Calculated properties

Co₄Fe₃Pd₄Pt (Pmm2) (-2.25% biaxial strain in the (010) plane) was studied in GGA-PBEsol, where its volume equals 12.3 Å3/atom.
O₆Sn₅ (P2₁/c) was studied in MACE-MPA-0+D3(BJ) (machine-learned potential), where its volume equals 17.7 Å3/atom.
Au₃Cu₅Sn₈ (P3̄m1) was studied in GGA-PBEsol, where its volume equals 19.8 Å3/atom.
δ-molybdenum mononitride (P6₃mc) (+2.25% biaxial strain in the (0001) plane) was studied in SevenNet-l3i5 (machine-learned potential), where its volume equals 10.5 Å3/atom. In the lab, unstrained MoN (P63mc) shows a volume of 10.01 Å³/atom (diffraction).